ordered GaP0.5Sb0.5 (space group P3m1)
functional: MS2
density of states N(E) averaged over approximately EF ± 0.2 eV: 0.033 states/eV per atom

MgGeSn2O6 (space group R3)
functional: TPSS
remark: doubtful: it includes the strain energy of another functional's geometry
formation energy: -1.8 eV atom⁻¹

SnGe4 (space group R3m)
functional: PW91
calculated energy gap: 0.0 eV

ordered Ga0.2Al0.8Sb (space group R3m)
functional: PBEsol
transverse acoustic velocity vT in polycrystalline form: 2.560 km s⁻¹
Debye temperature derived from elastic moduli: 275.8 K

CsTlP2S6 (space group Imm2)
functional: PBEsol
V/N: 27 Å3/atom

InGa3Al2N6 (space group Cm), +2% uniaxial strain along [010]
functional: rSCAN
mh* (harmonic average over directions): 0.534 m₀

BaCo2Bi2O (space group P4/mmm)
functional: PBE
V/N: 23 Å3/atom

VFe2Co (space group P4/mmm), uniaxially strained by +1.5% along [100], zero transverse strain
functional: rev-vdW-DF2
remark: doubtful
net magnetization: 1.1 μB per atom

ordered Ge0.25Si0.75O2 (space group C2), (001) in-plane biaxial strain of +2%, no out-of-plane cell relaxation
functional: r²SCAN
average nearest-neighbor distance ⟨dNN⟩: 1.626 Å
shortest bond length from Ge to its first coordination sphere: 1.737 Å
maximum distance from Ge to its first-shell neighbors: 1.740 Å

HgSO4 (mercuric sulfate) (space group F-43m), at 8 gigapascals
functional: PET-MAD-S 1.6+D3(BJ) (machine-learned potential)
V/N: 22 Å3/atom
experiment: HgSO4 (Pmn21) at ambient pressure: volume = 12.65 Å³/atom (diffraction)

ordered Ta0.75Nb0.25C (space group Pm-3m)
functional: PET-OMat-S (machine-learned potential)
K0: 311 GPa

ordered Ba0.5Ca0.5SnO3 (space group P4/mmm), lattice fixed to that of BaPbSn2O6
functional: PBE
remark: doubtful
calculated minimum direct band gap: 1.317 eV

NbSe2 (niobium diselenide), two-dimensional crystal, uniaxially strained in-plane by +1%, normal to a shortest lattice vector
functional: PW91
density of states N(E) averaged over approximately EF ± 0.2 eV: 0.921 states/eV per atom

RbKSn2O3 (space group R-3m), biaxially strained by +0.5% in the (0001) plane
functional: LDA (VWN)
calculated energy gap: 0.9 eV

titanium dioxide-B, biaxially strained by +0.75% in the (100) plane
functional: GFN1-xTB (tight binding)
remark: doubtful
mh* (harmonic average over directions): 3.179 m₀
experiment: unstrained TiO2 (anatase, I41/amd): hole mass = 0.8 m_e (298 K)

GaB3N3P (space group Pmm2), at 8 GPa
functional: GLLB-SC
remark: doubtful
average electron effective mass: 0.57 m₀

AlBN2 (space group P-6m2)
functional: rev-vdW-DF2
V/N: 12 Å3/atom

TiSnS4 (space group I-4m2)
functional: PBE0
calculated energy gap: 2.0 eV

ScSbSTe2 (space group R3m), lattice fixed to that of InSbSTe2
functional: WC
mh* (harmonic average over directions): 0.261 m₀

CaB2SnO6 (space group R-3), at 6 GPa
functional: PBEsol
lowest zone-centre optic mode frequency (negative when imaginary): 158.7 cm-1
mean high-frequency relative permittivity: 3.340
direction-averaged n(0): 1.827
ne − no: -0.141
experiment: CaB2SnO6 (nordenskioldine, R-3) at ambient pressure: size of the birefringence = 0.118; CaB2SnO6 (nordenskiöldine, R-3) at ambient pressure: refractive index = 1.66 (at 589 nm, along c)

hexagonal LiO (space group P63/mmc), -1.5% biaxial strain in the (0001) plane
functional: PET-OMat-S (machine-learned potential)
V/N: 8 Å3/atom
experiment: unstrained LiO (P63/mmc): volume = 8.37 Å³/atom (diffraction)

PbSnSbCl (space group Amm2)
functional: LDA
lowest zone-centre optic mode frequency (negative when imaginary): 21.66 cm-1

CoPt2Ni (space group Cmmm), biaxially strained by -1% in the (010) plane
functional: EAM (force field)
V/N: 13 Å3/atom

ordered Ta0.4Nb0.6As (space group C2/m)
functional: MACE-MPA-0 (machine-learned potential)
lowest zone-centre optic mode frequency (negative when imaginary): -40.62 cm-1

WC (tungsten carbide) (space group P6_3mc)
functional: PBEsol
density of states N(E) averaged over approximately EF ± 0.2 eV: 0.414 states/eV per atom

ordered Mg0.8Zn0.2Se (space group C2/m)
functional: MACE-MPA-0 (machine-learned potential)
formation energy: -1.1 eV atom⁻¹

smithsonite (zinc carbonate) (space group R-3c), -2.4% [0001] uniaxial strain
functional: PET-MAD-S 1.6 (machine-learned potential)
V/N: 9 Å3/atom
experiment: unstrained ZnCO3 (R-3c): volume = 9.39 Å³/atom (diffraction)

Pb2CuTeO6 (space group I4/m), (001) in-plane biaxial strain of +2%, no out-of-plane cell relaxation
functional: PBEsol
largest local magnetic moment (spin contribution): 0.581 μ_B
energy difference ΔE with respect to the unstrained lattice: 10.27 meV per atom
⟨σ∥⟩ (tension positive): 6.042 GPa

ordered Mg0.25Cd0.25Zn0.5O (space group Amm2), +0.8% [010] uniaxial strain
functional: PET-OMat-S (machine-learned potential)
lowest zone-centre optic mode frequency (negative when imaginary): 54.58 cm-1

body-centered cubic lithium
functional: MS2
remark: doubtful: the k-mesh, or the interpolation on it, may be too coarse
V/N: 20 Å3/atom
experiment: volume = 21.61 Å³/atom (293 K, diffraction)

ordered W0.5Mo1.5N (space group Imm2)
functional: r²SCAN
V/N: 12 Å3/atom

Ba2ZrTiO6 (space group Fm-3m)
functional: BLYP
V/N: 14 Å3/atom